Simulation summary

crystal & symmetry & system & functional & remark & result & experiment \\
\hline
Sc2SiGeTe6 & R3, rhombohedral & - & MACE-MPA-0+D3(BJ) (machine-learned potential) & without LO-TO splitting & highest phonon wavenumber at q = 0 (without LO–TO splitting) 386 cm^-1 & - \\
Sc2InAlN4 & P2/m & +1.2% uniaxial strain along [100] & DFT-PBEsol & - & average volume per atom 11 Å³ per atom & - \\
Sr2AgO4 & I4/mmm, tetragonal & - & MS-PBEl & - & formation enthalpy -1.6 eV/atom & - \\
SrTiN2 & P4/nmm, tetragonal & - & CHGNet 0.3.0+D3(BJ) (machine-learned potential) & - & average volume per atom 14 Å³ per atom & - \\
Sn2GeSi & R3m, rhombohedral & under biaxial strain of -1.5% in the (0001) plane & GFN1-xTB (tight binding) & - & average volume per atom 27 Å³ per atom & - \\
L12 Pt3Sn & - & under biaxial strain of +1% in the (111) plane & DFT (LDA) & - & calculated bandgap energy 0.0 eV & - \\
CsRbAu2I2F4 & Cm, monoclinic & - & DFT-HSE06 & doubtful & reciprocal of the direction-averaged inverse hole effective mass 1.937 mₑ & - \\
Ca4As2BrI & R-3m, rhombohedral & applied [11-20]–[1-100] shear of +3% & DFT-r2SCAN & - & static relative permittivity 12 & - \\
Ge8S3SeTe4 & R-3m, rhombohedral & - & DFT-r2SCAN & doubtful: the gap is so narrow that the bands may be inverted & effective mass of electrons 0.04 mₑ & - \\
CoPd2Al3 & P-3m1 & - & DFT-r2SCAN & - & formation enthalpy -0.7 eV/atom & - \\
CuAu-ordered copper indium selenide & - & under biaxial strain of +1.5% in the (001) plane & DFT-HSE06 & - & calculated bandgap energy 0.6 eV & unstrained CuInSe2 (phase not stated): band gap 0.98 eV (single crystal, 100 K, direct) \\
Mg5SSe4 & Immm, orthorhombic & at 8 GPa & DFT-r2SCAN & - & calculated bandgap energy 2.6 eV & - \\
CoAuSn4 & P4/mmm, tetragonal & - & DFT-r2SCAN & without LO-TO splitting & highest phonon wavenumber at q = 0 (without LO–TO splitting) 172 cm^-1 & - \\
CdZn2Te3 & Cc, monoclinic & under biaxial strain of +0.75% in the (001) plane & DFT-PBEsol & - & average volume per atom 30 Å³ per atom & - \\
LiHg2AlSe4 & I-4 & - & DFT-PBEsol & - & reciprocal of the direction-averaged inverse hole effective mass 0.314 mₑ; VRH shear modulus G 15.65 GPa; VRH-averaged elastic modulus E 41.99 GPa; elastic tensor component C11 56.83 GPa; elastic tensor component C12 38.93 GPa & - \\
AcSCl & F-43m, cubic & under biaxial strain of +1% in the (111) plane & BLYP+SOC & - & calculated bandgap energy 3.6 eV & - \\
Cs2HfF6 & P-3m1 & - & r²SCAN+SOC & - & average volume per atom 20 Å³ per atom & volume 19.65 Å³/atom (diffraction) \\
CuHg2BSe2S2 & Pmn21, orthorhombic & - & DFT-PBEsol & - & formation enthalpy -0.2 eV/atom & - \\
RbCdIrBr4Cl2 & C2, monoclinic & - & DFT-HSE06 & - & calculated bandgap energy 3.4 eV & - \\
Ge5C3 & R3m & - & GFN1-xTB (tight binding) & - & lowest q = 0 optical phonon frequency ν_opt (minus sign if imaginary) 43.06 cm^-1 & - \\
Zn3PBrI2 & Pm, monoclinic & - & DFT-r2SCAN & - & average volume per atom 29 Å³ per atom & - \\
Be2SnSiAs4 & I-4, tetragonal & under biaxial strain of -0.8% in the (110) plane & PET-OMat-S (machine-learned potential) & - & lowest q = 0 optical phonon frequency ν_opt (minus sign if imaginary) 93.39 cm^-1 & - \\
KHBr2 & R-3m, rhombohedral & - & DFT-HSE06 & - & calculated bandgap energy 5.6 eV & - \\
Sr2BiNbO6 & C2/m, monoclinic & - & MACE-MPA-0 (machine-learned potential) & without LO-TO splitting & highest phonon wavenumber at q = 0 (without LO–TO splitting) 687 cm^-1 & - \\